GGA-PBE run on C₂HfSi in P6₃mc finished: formation energy = -0.07 eV/atom
GGA-PBEsol run on ZrSe in P63/mmc finished: formation energy = -1.41 eV/atom
r²SCAN run on Fe₂Ni in I4/mmm, Fmmm input geometry finished: formation energy = -0.05 eV/atom
GGA-PBE run on Ge₄PbSi₂Sn in Pm finished: formation energy = 0.12 eV/atom
GGA-PBEsol run on Hf3TiN2 in Amm2 finished: formation energy = -1.41 eV/atom
rev-vdW-DF2 run on NbSe₄W in P3̄m1 finished: formation energy = -0.70 eV/atom
r²SCAN run on CNTi₂ in R3̄m (remark: doubtful: it includes the strain energy of another functional's geometry) finished: formation energy = -1.52 eV/atom
LDA run on ordered K₀.₅Li₀.₅Ta₀.₅Nb₀.₅Se₃ in R3 (remark: doubtful: it includes the strain energy of another functional's geometry) finished: formation energy = -0.80 eV/atom
SevenNet-0 (machine-learned potential) run on CrRh₃ in Pm3̄m finished: formation energy = -0.15 eV/atom
GGA-PBEsol run on AlO₆ScY₂ in P4/mmm finished: formation energy = -3.22 eV/atom
PET-MAD-S 1.6 (machine-learned potential) run on Al2Cu in C2/m finished: formation energy = -0.07 eV/atom; vs experiment: Al2Cu (θ, I4/mcm): formation enthalpy -40.2 kJ/mol
SevenNet-0 (machine-learned potential) run on LaTaO4 in Pmn21 finished: formation energy = -3.12 eV/atom
WC run on triiron aluminide in Fm3̄m (remark: doubtful: it includes the strain energy of another functional's geometry) finished: formation energy = -0.19 eV/atom; vs experiment: formation enthalpy -78 kJ/mol (assessed experimental data)
GGA-PBEsol run on TiTaSi2 in P-6m2 finished: formation energy = -0.46 eV/atom
GGA-PBE run on Al₂GaSb₃ in P3̄m1 finished: formation energy = 0.05 eV/atom
MACE-MPA-0 (machine-learned potential) run on Ge₂O₆SnZr in P4/mmm finished: formation energy = -1.63 eV/atom